Simulation summary

Formula; Space group; Case; Functional; Remark; Result; observed
In2Al5As4Sb3; R3m, No. 160; [0001] axis strained uniaxially by +1.5%; hybrid DFT (HSE06); -; calculated smallest direct gap 0.242 eV; -
C10H9NO2; P2_1, No. 4; -; r²SCAN+D3(BJ); doubtful: two programs disagree under rVV10; cell parameter along the b axis 4.331 Å; -
C6H15Cl3CuN2O; Pna21; -; rVV10; -; calculated band gap 0.8 eV; -
baddeleyite-type TaNO; -; 20 GPa; hybrid DFT (HSE06); -; "a 4.842 Å; cell parameter along the b axis 4.962 Å; c-axis lattice parameter 5.053 Å; ρ 11.70 g/cm3; mean NN distance 1.991 Å; minimum distance from Ta to its nearest neighbors 1.980 Å"; TaNO (baddeleyite (monoclinic), P21/c): a = 4.967, b = 5.035, c = 5.183 Å (300 K, powder XRD, on the paper's own axes)
Fe2BC3; Fmm2, No. 42; -; DFT (r2SCAN); doubtful; atomic volume 8 Å³ per atom; -
AgZnIn2; R-3m, No. 166; -; DFT (PBEsol); -; density of states N(E) averaged over approximately E_F ± 0.2 eV 0.321 states/eV per atom; -
Sc3Ru4Zn; R-3m; -; PET-OMat-S (machine-learned potential); -; minimum optical phonon frequency ω_min at the Γ point (imaginary modes negative) 98.55 cm⁻¹; -
LaY2RhPd2In3; Amm2, No. 38; -; DFT (PBEsol); -; atomic volume 22 Å³ per atom; -
Cd6S2Se3Te; Cm, No. 8; (001) biaxial strain, ε_∥ = +1.6%, ε_⊥ = 0; Stillinger-Weber (force field); -; "strain energy 5.410 meV atom⁻¹; average in-plane stress (σ_xx + σ_yy)/2 (tensile > 0) 1.908 GPa"; -
YIr2GeP; I4mm, No. 107; -; DFT (PBEsol); -; density of states N(E) averaged over approximately E_F ± 0.2 eV 0.350 states/eV per atom; -
MnFe8Ni3; Pmmm, No. 47; 7.5 GPa; HSE03; -; atomic volume 12 Å³ per atom; -
Cs2Rb2AgAuP2; C2, No. 5; shear strain of +1.2% between the [010] and [100] directions; DD-PBE0; -; calculated band gap 1.8 eV; -
UNi2In; Fm-3m, No. 225; -; DFT (r2SCAN); doubtful; minimum optical phonon frequency ω_min at the Γ point (imaginary modes negative) -39.10 cm⁻¹; -
PtTiGeSi; P4mm, No. 99; -; PET-OMat-S (machine-learned potential); -; incompressibility 136 GPa; -
Hf4Ru3Co; Pmmm, No. 47; biaxially strained by +0.5% in the (001) plane; DFT-LDA; -; net magnetization 0.0 μB/atom; -
CsIrS2; P6_3/mmc, No. 194; -; hybrid DFT (HSE06); -; E_f -0.8 eV per atom; -
AgCuAl2S4; I-42m, No. 121; -; DFT (PBEsol); -; effective mass of electrons 0.21 m0; -
CdSn2ZnO4; Imm2, No. 44; -; rev-vdW-DF2; -; atomic volume 17 Å³ per atom; -
carbon disulfide (CS2); Cmce, No. 64; 0.5 GPa; DD-r²SCANH; -; "photon energy at which the absorption coefficient reaches 10 μm⁻¹ 5.431 eV; reflectivity R(λ = 589 nm) 11.72 %; optical constant n at 589 nm 2.042; absorption index k at 589 nm 0.000; optical constant n at 193 nm 2.471; absorption index k at 193 nm 2.836"; -
ordered Ir2Te1.25S1.75; P1, No. 1; biaxially strained by +1.2% in the (001) plane; DFT (PBEsol); -; atomic volume 19 Å³ per atom; -
Fe2Sb3; R-3c, No. 167; -; DFT (PBEsol); -; net magnetization 0.2 μB/atom; -
C8H32B6CrO2; P2_1/c, No. 14; -; hybrid DFT (HSE06); "not the ground state; doubtful: the run may have ended in a false, metastable or unconverged electronic or spin state"; effective mass of electrons 7.11 m0; -
Tl2RhF6; Fm-3m, No. 225; [110] axis strained uniaxially by -2%; PET-OMat-S (machine-learned potential); -; atomic volume 18 Å³ per atom; -
TiPdPb; F-43m, No. 216; -; DFT (r2SCAN); -; E_f -0.4 eV per atom; -